{"formula": "Mo₃SSe₅", "case": "sheet", "xc": "PBEsol", "remark": "doubtful", "ionization potential [eV]": 5.34}
{"formula": "Mg2ZnO3", "sg": "P-3m1", "case": "-2.4% uniaxial strain along [0001]", "xc": "r2SCAN", "wavenumber of the lowest-lying optical phonon at the Brillouin zone centre (negative if imaginary) [cm^-1]": 152.6, "mean high-frequency relative permittivity": 3.445, "n_avg (long-wavelength limit, mean over directions)": 1.856, "birefringence n∥ − n⊥ relative to the optic axis": -0.035}
{"formula": "CaPbTi₂O₅Te", "sg": "Amm2", "xc": "HSEsol", "calculated electronic band gap [eV]": 0.59}
{"formula": "PbSnCSe", "sg": "R3m", "xc": "rev-vdW-DF2", "calculated electronic band gap [eV]": 0.16}
{"formula": "ordered In₀.₅Ga₀.₅Se", "sg": "P6̄m2", "xc": "AM05", "remark": "doubtful: it includes the strain energy of another functional's geometry", "ΔHf [eV/atom]": -0.54}
{"formula": "HfSnO₄", "sg": "Cmmm", "case": "under biaxial strain of +0.5% in the (001) plane", "xc": "HSE06", "calculated electronic band gap [eV]": 4.04}
{"formula": "Mg2Hg3SeTe4", "sg": "Imm2", "xc": "PBEsol", "remark": "doubtful: the gap is so narrow that the bands may be crossed or inverted", "calculated Eg^dir [eV]": 0.138}
{"formula": "Ti₂GeO₆", "sg": "C222", "xc": "PBEsol", "volume per atom [Å^3/atom]": 18.7}
{"formula": "marcasite-type nickel diantimonide", "case": "under biaxial strain of -1.5% in the (010) plane", "xc": "PET-MAD-S 1.6 (machine-learned potential)", "volume per atom [Å^3/atom]": 20.8, "measured": "unstrained NiSb2 (Pnnm): volume 20.95 Å³/atom (diffraction)"}
{"formula": "CaPt₂Al₉", "sg": "P6/mmm", "case": "under biaxial strain of -2% in the (0001) plane", "xc": "PBE", "strain component in the direction normal to (0001) [%]": 2.067}
{"formula": "PdAs6H12O4", "sg": "C2/m", "xc": "PBEsol", "harmonic mean of the directional hole effective masses [m₀]": 1.634}
{"formula": "hexagonal close-packed lithium", "xc": "PBEsol", "wavenumber of the lowest-lying optical phonon at the Brillouin zone centre (negative if imaginary) [cm^-1]": 126.2}
{"formula": "Ni₂Ge (dinickel germanide)", "sg": "P6₃/mmc", "xc": "PBE+SOC", "density of electronic states g(E) within roughly 0.2 eV on either side of the Fermi level [states/eV per atom]": 0.600}
{"formula": "LaAgSe₂", "sg": "P2₁2₁2₁", "xc": "HSE06", "calculated electronic band gap [eV]": 2.44}
{"formula": "Ba₂CuSe₃", "sg": "P6̄", "xc": "SevenNet-l3i5 (machine-learned potential)", "GH [GPa]": 2.25, "aggregate Young's modulus Y (VRH) [GPa]": 6.57, "stiffness matrix element C11 [GPa]": 32.51, "stiffness matrix element C12 [GPa]": 31.42, "stiffness matrix element C13 [GPa]": 16.00, "stiffness matrix element C33 [GPa]": 46.68}
{"formula": "Na4CrPtF12", "sg": "R-3m", "xc": "PBE", "remark": "doubtful", "density of electronic states g(E) within roughly 0.4 eV on either side of the Fermi level [states/eV per atom]": 0.220, "spin polarization P close to the Fermi level [%]": 95.16}